Simulation summary

GGA-PBEsol gives hexagonal BeCe₂As₂Te (space group No. 187) a volume of 31 A^3/atom. PBE0 predicts that t-HfO₂ has a computed E_g (direct) of 7.147 eV. When HfO2 (phase not stated) is measured, the smallest direct gap is 5.9 eV. r²SCAN gives B2 MgAg (space group Pm-3m) a DOS near E_F (about ±0.2 eV) of 0.264 states/eV per atom, an average Fermi velocity of 13.80 10⁵ m/s, a G_VRH of 31.41 GPa, a polycrystalline Young's modulus (Hill) of 82.30 GPa, an elastic tensor component C11 of 89.74 GPa and an elastic tensor component C12 of 63.44 GPa. As measured, it has a C11 of 83.8 GPa (single crystal, 300 K, ultrasonic pulse-echo) and a C12 of 56 GPa (B2, single crystal, 298 K). PBE+D3 gives orthorhombic KAuO₂ (space group No. 63) (ε = +2% along [001], all other strain components zero) (remark: doubtful) a hole effective mass (harmonic mean over directions) of 2.209 m0. GGA-PBEsol predicts that rhombohedral CaZr₄O₈ (space group No. 166) has a DOS near E_F (about ±0.4 eV) of 0.320 states/eV per atom. rigid-ion Morse (force field) predicts that Ba2SrZr3O9 (space group Cmmm) (remark: without LO-TO splitting) has an ω_max(Γ) of 892 cm-1. RPBE gives tetragonal ordered Ba₀.₅Sr₀.₅TiO₃ (space group No. 99) (-1.2% strain applied along the [100] axis) an E_strained − E_unstrained of 1.087 meV per atom and an axial stress under uniaxial loading (tensile positive) of -2.164 GPa. GGA-PBE predicts that orthorhombic Pt₅Al₃ (space group No. 55) (biaxial ε_∥ = -2.4%, (001) plane) has a computed E_g of 0.0 eV. GGA-PBEsol predicts that alpha-quartz SiO₂ (+0.75% strain applied along the [0001] axis) (remark: without LO-TO splitting) has an ω_max(Γ) of 1142 cm-1. In experiments on unstrained SiO2 (P3221), the highest zone-centre phonon is 1157 cm⁻¹ (1.5 K, infrared reflectivity fit). GGA-PBE predicts that Ca3Mg2 (space group P4/mbm) (remark: doubtful) has a DOS near E_F (about ±0.2 eV) of 0.995 states/eV per atom. GGA-PBEsol predicts that monoclinic Na₃MnCPO₇ (space group No. 11) (remark: doubtful) has a hole effective mass (harmonic mean over directions) of 2.006 m0. LAK predicts that monoclinic AuAg₇InBi (space group No. 6) has a volume of 22 A^3/atom.